Computed values

PBEsol gives LaEuV2O8 (I-4m2, tetragonal) a formation energy per atom of -3.0 eV atom⁻¹.

optB86b-vdW gives NbTi3O8 (Cmmm, orthorhombic) (remark: doubtful: it includes the strain energy of another functional's geometry) a formation energy per atom of -3.1 eV atom⁻¹.

LDA gives a two-dimensional crystal of MoReS4 (Cc, monoclinic) (layer count 1) (remark: doubtful: it includes the strain energy of another functional's geometry) a formation energy per atom of -0.8 eV atom⁻¹.

PBEsol gives WMo (Cmme, orthorhombic) a formation energy per atom of 0.0 eV atom⁻¹.

LDA predicts that Al4B4N4As3P (P-6m2, hexagonal) (remark: doubtful: it includes the strain energy of another functional's geometry) has a formation energy per atom of -0.3 eV atom⁻¹.

SevenNet-l3i5 (machine-learned potential) predicts that spinel ZnAl2Se4 has a formation energy per atom of -0.8 eV atom⁻¹.

rev-vdW-DF2 gives WMo3S5Se3 (Pm) a formation energy per atom of -0.9 eV atom⁻¹.

PBEsol gives BaCdPF (P4/nmm) a formation energy per atom of -1.8 eV atom⁻¹.

PET-OMat-S (machine-learned potential) gives CoNiSi (Pmn21, orthorhombic) a formation energy per atom of -0.5 eV atom⁻¹.

PBE predicts that YCl3 (C2/m, monoclinic) (remark: doubtful: it includes the strain energy of another functional's geometry) has a formation energy per atom of -2.5 eV atom⁻¹. In the lab, it shows a formation enthalpy of -975 kJ/mol.

PBEsol gives Al2TaNbO8 (Cm, monoclinic) a formation energy per atom of -2.7 eV atom⁻¹.

r²SCAN gives B1 HfN a formation energy per atom of -1.9 eV atom⁻¹. When it is measured, the formation enthalpy is -373.6 kJ/mol (298.15 K).

LDA gives Bi5SbTe5Se (P3m1, trigonal) a formation energy per atom of -0.2 eV atom⁻¹.

PBE predicts that YTaO4 (P21, monoclinic) (remark: doubtful: it includes the strain energy of another functional's geometry) has a formation energy per atom of -3.2 eV atom⁻¹. When YTaO4 (M' monoclinic, P2/c) is measured, the formation enthalpy is -2067 kJ/mol (powder, 298 K, oxide melt solution calorimetry with literature oxide enthalpies).

MACE-MPA-0 (machine-learned potential) gives Ni3PtPd2Au2 (Fmm2) a formation energy per atom of 0.1 eV atom⁻¹.

PBEsol predicts that SnGe2Si5 (Amm2) has a formation energy per atom of 0.1 eV atom⁻¹.

PBEsol predicts that Sr2HfTiO6 (Fm-3m) has a formation energy per atom of -3.4 eV atom⁻¹.

vdW-DF-cx gives RuCoSi2 (P4/mmm) (remark: doubtful: it includes the strain energy of another functional's geometry) a formation energy per atom of -0.5 eV atom⁻¹.

PBE+SOC gives In4AlSb4As (P1, triclinic) (remark: doubtful: it includes the strain energy of another functional's geometry) a formation energy per atom of -0.2 eV atom⁻¹.

r²SCAN predicts that SiC (C2/m, monoclinic) has a formation energy per atom of 0.2 eV atom⁻¹. As measured, SiC (phase not stated) has a formation enthalpy of -65.3 kJ/mol (298 K).

r²SCAN gives MnCoGe2 (P6/mmm, hexagonal) (remark: doubtful: it includes the strain energy of another functional's geometry) a formation energy per atom of -0.1 eV atom⁻¹.

PET-OMAD-S+D3(BJ) (machine-learned potential) predicts that a two-dimensional crystal of Ga3Te2Se (C2/m, monoclinic) (layer count 1) has a formation energy per atom of -0.2 eV atom⁻¹.

PET-MAD-S 1.6 (machine-learned potential) predicts that RbAgF3 (I4/mcm, tetragonal) (remark: doubtful) has a formation energy per atom of -2.1 eV atom⁻¹.

r²SCAN gives a two-dimensional crystal of CrPS4 (C2/m, monoclinic) (layer count 1) (remark: doubtful: it includes the strain energy of another functional's geometry) a formation energy per atom of -0.6 eV atom⁻¹.